DFT results

[rev-vdW-DF2] PbBiSe2I (R3m): crystal density = 7.13 g/cm^3, formation energy with respect to competing phases = 16 meV per atom
[r2SCAN meta-GGA] Ca6NiP4 (P63mc): formation enthalpy = -1.14 eV/atom
[r2SCAN meta-GGA] Sr2YSi6 (I4_1/amd): V/N = 21.6 Å³ per atom
[r²SCAN+rVV10] Be2As2O7 (Pm): magnetization M = 0.00 μB per atom
[r2SCAN meta-GGA] CaCoRh2B2 (Cmmm): calculated band gap E_g = 0.00 eV
[r²SCAN+U] KMnF4 (P21/c): formation enthalpy = -2.96 eV/atom
[r²SCAN+rVV10] PbS (Pnma): crystal density = 7.58 g/cm^3, formation energy with respect to competing phases = 14 meV per atom, cohesive energy E_c = 3.75 eV/atom; vs experiment: PbS (Fm-3m): cohesive energy 2.976 eV per atom (298 K); PbS (cubic, Fm-3m): density 7.6 g/cm³ (298 K)
[r²SCAN+U] FeS2O7 (C2): crystal density = 3.07 g/cm^3
[DFT (PBE)] MnRhSi (P-62m): site magnetic moment (max.) = 3.45 Bohr magnetons, magnetization = 1.06 T, absolute value of the spin polarization at E_F = 40 %, energy of the lowest non-ferromagnetic order relative to the ferromagnetic state = 56 meV per magnetic atom
[HSE06 hybrid DFT] elpasolite Cs2NaYBr6: V/N = 37.4 Å³ per atom; vs experiment: volume 36.12 Å³/atom (diffraction)
[DFT (PBE)] Na2WS4 (P-42_1c): compression modulus = 13 GPa
[r2SCAN meta-GGA] lithium hexafluorosilicate (P2_12_12): magnetization M = 0.00 μB per atom
[r2SCAN meta-GGA] EuPdAl4 (Cmcm): V/N = 18.9 Å³ per atom
[r²SCAN+U] Cs2PaUO6 (Fm-3m): G = 75 GPa, elastic modulus (E) = 192 GPa
[r2SCAN meta-GGA] K2PtC2 (P-3m1): crystal density = 4.16 g/cm^3, formation energy with respect to competing phases = -56 meV per atom, cohesive energy E_c = 4.70 eV/atom
[DFT (PBE)] RhIr2Si2 (P-3m1), no spin: formation enthalpy = -0.69 eV/atom